Calculations on trigonal GeS₂ in P3₁21, no. 152 with B1WC yield a computed Eg (direct) of 3.133 eV. With HSE06, we obtain for Ga2Al2AsP3 in P3m1 a computed Eg (direct) of 2.183 eV. As measured, Lu2O2S (P-3m1) has a band gap of 4.48 eV (powder, diffuse reflectance). With sX-LDA, we obtain for Lu2O2S in P63/mmc a computed Eg (direct) of 3.598 eV. With LDA, we obtain for orthorhombic ordered SrSe₀.₈Te₀.₂ in Immm, no. 71 (uniaxial strain ∥ [001]: +2.4%) a computed Eg (direct) of 1.957 eV. Measurements on HfPbO3 (perovskite, Pbam) find a band gap of 3.4 eV (optical measurement). With r2SCAN, we obtain for rhombohedral HfPbO₃ in R3m, no. 160 a computed Eg (direct) of 3.536 eV. Calculations on α-SrSiO₃ (-0.8% (100) biaxial strain) with OFR2 yield a computed Eg (direct) of 4.778 eV. With HSE06, we obtain for RbC2N2Br in C2/m (-2.25% biaxial strain in the (001) plane) a computed Eg (direct) of 6.711 eV. Calculations on rhombohedral AlRbSe₂ in R3̄m, no. 166 with PBEsol yield a computed Eg (direct) of 1.898 eV.